First-principles data

formula  symmetry  case  method  remark  result  experimental value
ZrCuSiP  P4/nmm  (100) surface, 3.6 Å film  DFT-LDA  -  density of states within about 0.2 eV of the Fermi energy 0.420 states/eV per atom  -
CoNiAl2  P21  -  EAM (force field)  -  lowest Γ-point phonon frequency excluding acoustic modes (imaginary reported as negative) 127.8 cm⁻¹  -
NiPtSi2(010) surface  No. 26  5.9 Å film  GGA-PBE  -  mean nearest-neighbor separation 2.325 Å; geometric slab thickness excluding atomic radii 4.608 Å; shortest nearest-neighbor distance 2.300 Å  -
NbTaC2(11-20) surface  No. 187  9.2 Å film  r²SCAN  -  electron work function 4.04 eV  -
Ca2SrF6  -  thin (110)-oriented layer, about 10 Å thick ({111} on the underlying cubic axes), with Br for the outermost F  DFT-LDA  -  electron affinity (EA) 3.86 eV  -
epsilon-FeSi  P213  (001) surface, 4.4 Å film  HSE  doubtful  computed electronic band gap 0.83 eV  bulk FeSi (ε, B20, P213): band gap = 0.06 eV
SrPbTe2  R-3m  (11-20) surface, 9.4 Å film  HSE06@PBE  -  computed direct band gap 2.368 eV  -
GeSi3C3Sn(11-20) surface  No. 156  6.8 Å film  GGA-PBE  -  γ_surf 0.91 J/m²  -
WSnO5  No. 8  -  GGA-PBEsol  doubtful  directionally averaged hole effective mass (harmonic mean) 5.487 m_0  -
GeSn4SiN8  No. 6  -  GGA-PBE  -  cell volume per atom 15.2 Å3/atom  -
Sn7GeSi4C4  No. 8  -  r²SCAN  -  cell volume per atom 18.5 Å3/atom  -
stishovite (SiO2)  P42/mnm  -  optB86b-vdW  -  computed largest energy gap near the Fermi level 5.510 eV; computed gap between the highest occupied and lowest unoccupied levels 5.510 eV  optical gap = 8.75 eV (single crystal, 290 K, optical absorption threshold)